With vdW-DF3-opt2, we obtain for disodium sulfite (P-3, no. 147) a computed VBM–CBM gap of 4.87 eV.
In experiments on AlBO4Pb (Pnma), a = 6.921, b = 5.713, c = 8.021 Å (diffraction, on the paper's own axes). Calculations on α-AlBO4Pb with vdW-DF3-opt2 yield a unit cell dimension a of 6.833 angstrom, a b-axis length of 5.769 angstrom and a lattice parameter c of 8.200 angstrom.
With revPBE+D3, we obtain for C14 Os2Y (P63/mmc, no. 194) a spin moment at the Os site of 0.00 Bohr magnetons.
In the lab, Co2SiTi (Fm-3m) shows a saturation moment per atom of 0.49 μB (L2_1 Heusler, 5 K, SQUID magnetometry). Calculations on Co2SiTi (Fm-3m, no. 225) with DFT (PBE) yield a magnetic moment of 0.50 μ_B/atom.
Calculations on Ag2BaS4Sn (I222, no. 23) (structure from r2SCAN relaxation) with DD-RSH-CAM with spin-orbit coupling yield a computed direct band gap of 2.57 eV.
In experiments on BeSiN2 (Pna21), the volume is 8.36 Å³/atom (diffraction). Calculations on orthorhombic BeSiN2 (Pna21) with BEEF-vdW yield an average volume per atom of 8.5 Å3/atom.
Experiment gives ZnGeP2 (I-42d) a formation enthalpy of -96.7 kJ/mol. Calculations on chalcopyrite zinc germanium diphosphide (I-42d, no. 122) with DFT (PBEsol) yield a ΔEf of -0.21 eV/atom.
In the lab, AuCu3 (Pm-3m) shows a volume of 13.08 Å³/atom (diffraction). With vdW-DF3-opt2, we obtain for auricupride (AuCu3) an average volume per atom of 13.2 Å3/atom.